DFT results

According to r2SCAN, tetragonal HfTiZnGa (space group I-4m2) has a volume of 16.6 Å³/atom.
According to r2SCAN, orthorhombic BaMgGe (space group Pnma) has a volume of 28.4 Å³/atom. In experiments on BaMgGe (P4/nmm), the volume is 28.42 Å³/atom (diffraction).
According to HSE06, monoclinic Rb2TiBr4I2 (space group C2/m) has a volume of 37.3 Å³/atom.
At the r2SCAN level, Pb3Sn2S3Se2 (space group I4mm) shows a volume of 27.3 Å³/atom.
At the MACE-MPA-0 (machine-learned potential) level, tetragonal Nb3ON2 (space group P4/mmm) shows a volume of 13.0 Å³/atom.
At the PBEsol level, tetragonal YCo2Si2 (space group I4/mmm) shows a volume of 14.3 Å³/atom.
At the PBEsol level, monoclinic Au7Ag2In2 (space group C2/m) shows a volume of 18.7 Å³/atom.
At the HSE06 level, tetragonal HfTiTa2Ge2 (space group I4mm) shows a volume of 17.7 Å³/atom.
At the r2SCAN0 level, monoclinic Cs2PtIClBr2 (space group Pm) shows a volume of 42.5 Å³/atom.
According to r2SCAN, CaPd2Sn (space group P63/mmc) has a volume of 20.8 Å³/atom.
At the HSE06 level, cubic Mg2NF (space group Fd-3m) shows a volume of 11.0 Å³/atom. Measurements on Mg2NF (I41/amd) find a volume of 11.00 Å³/atom (diffraction).
At the PET-OMat-S (machine-learned potential) level, orthorhombic Ta4Co5IrAl6 (space group Fmm2) shows a volume of 14.2 Å³/atom.
According to EAM (force field), monoclinic Co3PtCu8Al2 (space group Pm) has a volume of 12.4 Å³/atom.
At the SCAN+rVV10 level, tetragonal Sc4AlInSi4 (space group P4/m) shows a volume of 17.8 Å³/atom.
At the SevenNet-0+D3(BJ) (machine-learned potential) level, triclinic yttrium disulfide (YS2) (space group P-1) shows a volume of 22.6 Å³/atom.
According to r2SCAN, cubic ScNi4Au (space group F-43m) has a volume of 12.8 Å³/atom.
According to HSE06, rhombohedral Pb3Sn2Se4Te (space group R3m) has a volume of 29.6 Å³/atom.
According to PBEsol, tetragonal LaY4Ag (space group P4/mmm) has a volume of 29.0 Å³/atom.
At the HSE06 level, orthorhombic AgAlSeS (space group I212121) shows a volume of 23.0 Å³/atom.
At the MACE-MPA-0+D3(BJ) (machine-learned potential) level, orthorhombic CsRbCaH4 (space group Cmcm) shows a volume of 21.3 Å³/atom.
According to PET-MAD-S 1.6 (machine-learned potential), monoclinic La2GaAl2Si3 (space group Pm) has a volume of 20.6 Å³/atom.
According to r2SCAN, pyrite-type plumbic oxide has a volume of 12.9 Å³/atom. Measurements on PbO2 (P42/mnm) find a volume of 13.88 Å³/atom (diffraction).
According to SevenNet-0 (machine-learned potential), TiCo7Ni (space group Imm2) has a volume of 11.1 Å³/atom.
According to SevenNet-l3i5 (machine-learned potential), Sc2InSi2 (space group P4/mbm) has a volume of 19.1 Å³/atom.